{"compound": "CsBrClF", "space_group": "P4mm, tetragonal", "method": "HSE06", "computed electronic band gap [eV]": 3.63}
{"compound": "MgCuSb", "space_group": "F-43m, cubic", "method": "HSE06", "computed electronic band gap [eV]": 0.81}
{"compound": "Bi2InPSe3", "space_group": "P3m1, trigonal", "method": "HSE06", "computed electronic band gap [eV]": 1.19}
{"compound": "chalcopyrite cadmium silicon diphosphide", "method": "G0W0 with spin-orbit coupling", "computed electronic band gap [eV]": 2.17, "lab value": "band gap = 2.2 eV"}
{"compound": "ZrIBr", "space_group": "C2/m, monoclinic", "method": "HSE06", "computed electronic band gap [eV]": 0.93}
{"compound": "CaCdGe2O6", "space_group": "R3, rhombohedral", "method": "HSE06", "computed electronic band gap [eV]": 4.22}
{"compound": "CaSnO3", "space_group": "R3c", "method": "HSE06", "computed electronic band gap [eV]": 3.98, "lab value": "CaSnO3 (perovskite, Pnma): optical gap = 4.44 eV"}
{"compound": "elpasolite Cs2NaBiF6", "method": "HSE06", "computed electronic band gap [eV]": 6.44}
{"compound": "HfSnS3", "space_group": "Pnma", "method": "HSE06", "computed electronic band gap [eV]": 1.90}
{"compound": "alpha-PbO2-type tin(IV) oxide", "space_group": "Pbcn, orthorhombic", "method": "r2SCAN", "computed electronic band gap [eV]": 2.07, "lab value": "SnO2 (Pbcn): band gap = 3.74 eV (film, optical transmission)"}
{"compound": "orthorhombic rubidium calcium trifluoride", "method": "DD-r2SCANH with spin-orbit coupling", "computed electronic band gap [eV]": 12.44, "lab value": "RbCaF3 (perovskite, Pm-3m): band gap = 10.8 eV (impurity luminescence excitation spectrum)"}
{"compound": "Pt3HgGa2", "space_group": "P6/mmm, hexagonal", "method": "r2SCAN", "computed electronic band gap [eV]": 0.00}